First-principles data

Formula & Symmetry & Case & Functional & Remark & Result & experiment \\
\hline
Al2As5In4Sb & No. 1 & - & mBJ & - & calculated lowest direct band-gap energy E_dir 0.466 eV & - \\
rhombohedral lithium niobate & No. 161 & (0001) plane strained biaxially by -1.5% & MACE-MPA-0 (machine-learned potential) & - & mean atomic volume 10.9 Å^3/atom & unstrained LiNbO3 (R3c): volume 10.55 Å³/atom (diffraction) \\
Mg-Cu compound Mg2Cu5 & No. 139 & (001) plane strained biaxially by +3% & optB88-vdW & - & electronic density of states near the Fermi level (within about 0.2 eV) 0.329 states/eV per atom & - \\
RhNiAuZn & F-43m & - & PET-OMat-S (machine-learned potential) & - & elastic stiffness coefficient c11 154.7 GPa; elastic stiffness coefficient c12 169.9 GPa; elastic stiffness coefficient c44 90.65 GPa & - \\
indium aluminum antimonide In2AlSb3 & No. 119 & - & DFT (PBEsol) & - & calculated lowest direct band-gap energy E_dir 0.186 eV & - \\
hcp gold & No. 194 & - & optB88-vdW & - & mean atomic volume 18.0 Å^3/atom & volume 17.77 Å³/atom (diffraction) \\
V-Fe-Ni-Ga compound V2FeNi3Ga2 & No. 224 & - & DFT (PBE) & - & net magnetization 0.00 μB per atom & - \\
PbSSeSn & No. 187 & at a pressure of 2 GPa & r²SCAN+rVV10 & - & length of lattice vector a 3.776 Å; lattice parameter c 20.78 Å; crystallographic density Dx 5.657 g/cm3; mean NN distance 2.667 Å; shortest bond length from Sn to its first coordination sphere 2.693 Å; maximum distance from Sn to its first-shell neighbors 2.693 Å & - \\
CuFGeP & No. 123 & - & PET-MAD-S 1.6 (machine-learned potential) & - & mean atomic volume 14.9 Å^3/atom & - \\
GeO8Ti3 & No. 65 & at the lattice parameters of Sn3GeO8 & MACE-MPA-0+D3(BJ) (machine-learned potential) & without LO-TO splitting & highest phonon wavenumber at q = 0 (without LO–TO splitting) 669 1/cm & - \\
ordered GaP0.75As0.25 & No. 8 & - & DFT (PBEsol) & - & calculated band-gap energy 1.13 eV & GaP0.75As0.25 (alloy, F-43m): band gap 2.12 eV (300 K, indirect, single-crystal epitaxial film, optical measurement) \\
S2Se2VW & No. 156 & (0001) plane strained biaxially by +1% & DFT (LDA) & - & calculated band-gap energy 0.00 eV & - \\